Simulation summary

monoclinic Zn$_{3}$Ta$_{2}$O$_{8}$ (C2/c) by G0W0 with the Bethe-Salpeter equation (from r2SCAN) => calculated optical band gap (G0W0-BSE) 5.24 eV, energy of the lowest-lying direct excitonic state at the G₀W₀+BSE level 5.29 eV, calculated exciton binding energy included in the optical gap 0.56 eV; vs observed: band gap = 4.5 eV (powder, UV-Vis diffuse reflectance)
wurtzite LiCl by G0W0 with the Bethe-Salpeter equation (from r2SCAN) => calculated optical band gap (G0W0-BSE) 8.23 eV, energy of the lowest-lying direct excitonic state at the G₀W₀+BSE level 8.23 eV, calculated exciton binding energy included in the optical gap 1.14 eV; vs observed: LiCl (phase not stated): band gap = 9.4 eV (minimum gap)
monoclinic Tm(SeO$_{3}$)F (P2$_{1}$/c) by G0W0 with the Bethe-Salpeter equation (from r2SCAN) (remark: estimated for the indirect exciton, with the direct one at 5.87 eV; 4f levels left out) => calculated optical band gap (G0W0-BSE) 5.71 eV
wurtzite-stannite Li$_{2}$CdGeS$_{4}$ by G0W0 with the Wannier-Mott model (from r2SCAN) (remark: with the binding by the Wannier-Mott model) => calculated optical band gap (G0W0-BSE) 3.99 eV, energy of the lowest-lying direct excitonic state at the G₀W₀+BSE level 3.99 eV; vs observed: optical gap = 3.15 eV (powder, direct, diffuse reflectance)
B2S3 (P21/c) by G0W0 with the Bethe-Salpeter equation (from r2SCAN) (remark: estimated for the indirect exciton, with the direct one at 3.22 eV) => calculated optical band gap (G0W0-BSE) 2.76 eV; vs observed: B2S3 (phase not stated): band gap = 3.7 eV
monoclinic ScOF (P2$_{1}$/c) by G0W0 with the Bethe-Salpeter equation (from r2SCAN) (remark: estimated for the indirect exciton, with the direct one at 6.21 eV) => calculated optical band gap (G0W0-BSE) 6.08 eV
tetragonal double perovskite WCdSr2O6 (I4/m, no. 87) by G0W0 with the Bethe-Salpeter equation (from r2SCAN) => calculated optical band gap (G0W0-BSE) 3.85 eV, energy of the lowest-lying direct excitonic state at the G₀W₀+BSE level 3.85 eV, calculated exciton binding energy included in the optical gap 1.09 eV
tetragonal KNaO (P4/nmm) by G0W0 with the Bethe-Salpeter equation (from r2SCAN) (remark: estimated for the indirect exciton, with the direct one at 4.36 eV) => calculated optical band gap (G0W0-BSE) 4.25 eV